Calculated properties

When tetragonal BeSnSb₂ [No. 122] is calculated with PET-OMAD-S (machine-learned potential), the volume is 27 A^3/atom.
When BaSrAgSb [F-43m] is calculated with revPBE0, the calculated energy gap is 1.1 eV.
When a Ga atom occupying an As lattice site (Ga(As)) in cubic Ti₄As₃ [No. 220] (1/12 substitution) is calculated with LDA, the DOS within ~0.4 eV of EF is 0.774 states/eV per atom.
When neutral Ti on the Ge site (Ti(Ge)) in orthorhombic Ti₅GeSi₂ [No. 40] (32-atom supercell, elemental reference states) is calculated with optB88-vdW (remark: doubtful: it includes the strain energy of another functional's geometry), the ΔEf is 2.6 eV.
When a (001) film of Hf2Ta3 (about 9 Å thick ({433} on the underlying cubic axes), with Ti for the outermost Hf) is calculated with HSE06, the calculated energy gap is 0.0 eV.
When the (101̄0) surface plane of hexagonal Y₂Ir₃Ga [No. 194] (film thickness 14.2 Å) is calculated with PBEsol, the work function is 3.6 eV.
When the (010) surface plane of monoclinic Fr₂Zn₂Te₃ [No. 12] (film thickness 8.9 Å) is calculated with r2SCAN+D3(BJ) (remark: doubtful: the cells may differ in a second way, such as a distortion that only some of them made, so their differences needn't come from the stated change), the ionization potential (IP) is 4.5 eV.
We ran PBEsol on the (101) surface plane of rutile SnO₂ (film thickness 10.7 Å) and found that its CBM depth below vacuum is 6.6 eV. Experiment gives SnO2 (P42/mnm) an electron affinity of 4.8 eV.
When the (100) surface plane of orthorhombic Ni₅Ge [No. 65] (film thickness 5.3 Å) is calculated with PBEsol, the work function is 5.0 eV.
When orthorhombic YScSb₂ [No. 59] is calculated with PBEsol (remark: without LO-TO splitting), the highest Γ-point phonon frequency is 219 cm-1.
When the (001) surface plane of cubic YFeF₆ [No. 225] (film thickness 8.2 Å) is calculated with r2SCAN+rVV10, the magnetic moment per atom is 0.6 Bohr magnetons per atom.
When Ga2Te5 [I4/m] is calculated with PBEsol, the unit-cell edge length a is 7.876 Å and the unit-cell edge length c is 6.810 Å. In the lab, it shows a = 7.913, c = 6.848 Å (X-ray diffraction).